Computed values

r²SCAN+D3 predicts that NaYbP2S6 (P-1) has an Yb spin magnetic moment ms of 0.69 μ_B.
DFT (PBE) gives LiCrGe2O6 (P2_1/c) a lattice parameter a of 9.673 Å, a cell parameter along the b axis of 8.808 Å, a length of lattice vector c of 5.402 Å and a lattice angle β of 102.95 °. When LiCrGe2O6 (P21/c) is measured, a = 9.792, b = 8.715, c = 5.335 Å (monoclinic pyroxene, low-temperature, 2 K, neutron powder diffraction, on the paper's own axes).
BLYP predicts that α-alane (AlH3) has a formation energy per atom of -0.12 eV atom⁻¹. In experiments on it, the formation enthalpy is -11.4 kJ/mol (powder, calorimetry).
vdW-DF-cx predicts that α-P4S3 has a formation energy per atom of -0.12 eV atom⁻¹. Experiment gives P4S3 (Pnma) a formation enthalpy of -154.81 kJ/mol.
r²SCAN+rVV10 gives tetragonal Fe2B a Fe spin magnetic moment ms of 2.43 μ_B. Experimentally, it has an ordered moment of 1.9 μB (tetragonal CuAl2-type, for Fe).
LAK predicts that zinc blende BeTe has a volume of 23.4 Å³ per atom.
rVV10 predicts that K4Nb6O17 (Pna2_1) has a volume of 15.8 Å³ per atom. Experimentally, it has a volume of 15.55 Å³/atom (diffraction).
PBEsol, Reuss's bound at 300 K, on the crystal relaxed again in that gives rock salt KF a bulk modulus B of 28 GPa. Measurements on it find a bulk modulus of 30.2 GPa (NaCl structure).
DFT (PBE) gives tarapacaite (K2CrO4) (remark: without LO-TO splitting) a top zone-centre optical mode of 930 cm-1.
DFT (r2SCAN) gives C14 CaMg2 a lattice parameter a of 6.247 Å and a length of lattice vector c of 10.040 Å. When CaMg2 (P63/mmc) is measured, a = 6.253, c = 10.143 Å (diffraction).
BLYP gives Cs2TlAgBr6 (Fm-3m) a lattice parameter a of 11.615 Å. In the lab, it shows a = 11.08 Å.
r²SCAN+D3 predicts that fluorite-type LaH2 (Fm-3m) has a lattice parameter a of 5.638 Å. Measurements on it find a = 5.663 Å.
r²SCAN+D3 gives NiAs-type PtSn (P6_3/mmc) a volume of 20.0 Å³ per atom. Measurements on it find a volume of 19.78 Å³/atom (diffraction).
revPBE predicts that chalcopyrite ZnSnSb2 has a volume of 33.6 Å³ per atom.
PBE+U gives spinel CdCr2O4 an ε(0) of 11.0.
hybrid DFT (HSE06) predicts that tetragonal CaWO4 (single point on the r2SCAN geometry) has a calculated energy band gap of 5.70 eV.
optB86b-vdW gives pyrite-type NiS2 (Pa-3) a bulk modulus B of 104 GPa. As measured, it has a bulk modulus of 109 GPa (vaesite, isothermal, linear P-V fit to 4 GPa, static compression).
DFT (PBE) predicts that Sr(N3)2 (Fddd) has an ε(0) of 6.9. In experiments on it, the static permittivity is 8.3.
PBE+D3 predicts that CsInCl3 (I4/m) has a calculated energy band gap of 1.85 eV. When CsInCl3 (I4/m) is measured, the optical gap is 3.0 eV (charge-ordered distorted double perovskite, 300 K, optical absorbance).
r²SCAN+D3 gives TmPt2 (Fd-3m) (remark: 4f moments left out) a magnetization M of 0.00 μB per atom.
RPBE gives L21 Ni2TiGa a formation energy per atom of -0.52 eV atom⁻¹. In experiments on Ni2TiGa (Fm-3m), the formation enthalpy is -170 kJ/mol (298 K, direct reaction calorimetry).
r²SCAN+D4 gives δ-TaN a formation energy per atom of -1.03 eV atom⁻¹. Measurements on TaN (phase not stated) find a formation enthalpy of -58.2 kcal/mol, or -1.26 eV/atom (298 K).
hybrid DFT (HSE06) gives CsCeCdSe3 (Cmcm) a calculated energy band gap of 3.08 eV. When it is measured, the band gap is 2.4 eV (orthorhombic).
vdW-DF2 predicts that gaspéite (NiCO3) has a calculated minimum vertical gap between the valence and conduction bands of 1.81 eV.
r²SCAN+D3 gives BiVO2(SeO3)2 (P2_1/c) a volume of 13.6 Å³ per atom. In the lab, it shows a volume of 13.71 Å³/atom (293 K, diffraction).
revPBE gives BiCuOSe (P4/nmm) a bulk modulus B of 69 GPa. Measurements on BiCuOSe (P4/nmm) find a bulk modulus of 83 GPa (powder, synchrotron XRD in diamond anvil cell).
r²SCAN+rVV10 predicts that tetragonal Na3SbS4 (P-421c) has a volume of 22.7 Å³ per atom. When Na3SbS4 (P-421c) is measured, the volume is 23.39 Å³/atom (diffraction).
revPBE+D3 predicts that ScCl3 (R-3) has a volume of 25.2 Å³ per atom. In experiments on ScCl3 (R-3), the volume is 26.11 Å³/atom (293 K, diffraction).
optB86b-vdW gives beryl (Be3Al2Si6O18) an elastic constant C33 of 267 GPa, an elastic constant C44 of 60.0 GPa and an elastic constant C66 of 82.9 GPa. When it is measured, the C33 is 280 GPa (beryl), the C44 is 65.3 GPa (beryl, single crystal, 298 K) and the C66 is 91 GPa (beryl, single crystal, adiabatic).
r²SCAN+rVV10 gives Ba8Sn4S15 (Pca2_1) a lattice parameter a of 28.713 Å, a cell parameter along the b axis of 8.502 Å and a length of lattice vector c of 25.440 Å.
r²SCAN+D4 predicts that Ba4Ge3S9Cl2 (P6_3) has a formation energy per atom of -1.63 eV atom⁻¹.
r²SCANh gives β-GaS (P63/mmc) (on the r2SCAN+rVV10 structure) a calculated minimum vertical gap between the valence and conduction bands of 2.85 eV. When it is measured, the smallest direct gap is 2.79 eV (powder, diffuse reflectance).